DFT results

Compound & Space group & Case & Functional & Remark & Result & experiment \\
\hline
ilmenite NaBiO3 & R-3, No. 148 & temperature: 600, carriers: holes, doping: 19 & r2SCAN & - & hole drift mobility along the second-best axis at T = 600 K from AMSET 0.0 cm2/V·s; relative contribution of polar optical phonons to hole scattering in the pure crystal at 600 K 84 %; hole POP scattering rate at 600 K (undoped crystal) 453.9 per ps; μ_h (p = 10¹⁹ cm⁻³, 600 K, AMSET) 0.0 cm2/V·s; p-type conductivity at p = 10¹⁹ cm⁻³ and 600 K (AMSET) 0.00 S/cm; AMSET best-axis power factor S²σ at optimal hole doping at 600 K 1.5 μW/(cm K²) & - \\
CeSi & Pnma, No. 62 & - & r2SCAN & the magnetic order is undecided & magnetization M 0.7 μB per atom & saturation moment per atom 0.875 μB (orthorhombic FeB-type, single crystal) \\
Cu2CdSiSe3S & Cm, No. 8 & - & Boltzmann equation in r2SCAN & - & relative coherence contribution to the lattice thermal conductivity at 300 K (BTE, r2SCAN) 3.19 %; ratio of κ_L in the most conductive direction to that in the least conductive at 300 K (Boltzmann transport, r²SCAN) 1.19; lowest directional κ_L at 300 K (r2SCAN, phonon BTE) 2.91 W/(m·K); average phonon broadening relative to mode frequency at 300 K from the BTE with the r2SCAN functional 3.46 %; orientationally averaged κ_lat at 300 K from r2SCAN 3.24 W/(m·K) & - \\
Y2SiI2 & R-3m & - & r2SCAN+D4 & - & incompressibility 24 GPa & - \\
Li2BaI4 & I-42d, No. 122 & - & r2SCAN & - & incompressibility 17 GPa & - \\
cubic perovskite BaNbO3 & Pm-3m & - & r2SCAN+rVV10 & - & ΔE_f -3.2 eV atom⁻¹ & - \\
chalcopyrite LiInTe2 & I-42d & - & r2SCAN & - & lattice thermal conductivity along the most conductive direction at 300 K (BTE, r2SCAN) 6.37 W/(m·K) & - \\
Li7NbO6 & R3, No. 146 & - & r2SCAN & - & shear modulus of elasticity 62 GPa; E 156 GPa & - \\